| Formula | Symmetry | Case | Functional | Atomic volume [Å^3/atom] | observed |
|---|---|---|---|---|---|
| monoclinic ordered Ge₀.₇₅Si₀.₂₅S₂ | C2 | - | r²SCAN+rVV10 | 24 | - |
| orthorhombic PrNi₂Pd₂Al | Cmmm | - | r2SCAN meta-GGA | 16 | - |
| rhombohedral Cu₂SnSe₂Br₂ | R3̄m | - | r2SCAN meta-GGA | 25 | - |
| tetragonal Tl₂CdSiS₄ | I4̄2m | - | r²SCAN+rVV10 | 24 | - |
| orthorhombic Ni₅Te₄ | Pmm2 | - | r2SCAN meta-GGA | 19 | - |
| hexagonal SrY₅P₂S₄ | P6₃/mmc | - | r2SCAN meta-GGA | 23 | - |
| orthorhombic Li₆CaPb₂Bi | Immm | - | r2SCAN meta-GGA | 24 | - |
| trigonal Ga₂SnSe₃ | P3̄m1 | non-spin-polarized | r²SCAN+rVV10 | 26 | - |
| tetragonal Zn₄SbTe₂I | I4̄2m | - | r2SCAN meta-GGA | 30 | - |
| trigonal HgSiN | P3̄m1 | - | r²SCAN+rVV10 | 16 | - |
| orthorhombic GaHfNI | Cmcm | - | r²SCAN+rVV10 | 24 | - |
| Ti2O3 | C2/c | - | r²SCAN+U | 11 | Ti2O3 (R-3c): volume = 10.44 Å³/atom (diffraction) |
| CaNbN2 | R-3m | - | r2SCAN meta-GGA | 12 | - |
| hexagonal ordered Ge₀.₆₂₅Si₀.₃₇₅ | P6₃mc | - | HSE06 hybrid DFT | 22 | - |
| tetragonal Zn₂Ge₅N₈ | P4̄2m | - | r2SCAN meta-GGA | 12 | - |
| orthorhombic Cu₂MgTi₂Ta₂O₁₂ | Pnnn | - | r²SCAN+U | 11 | - |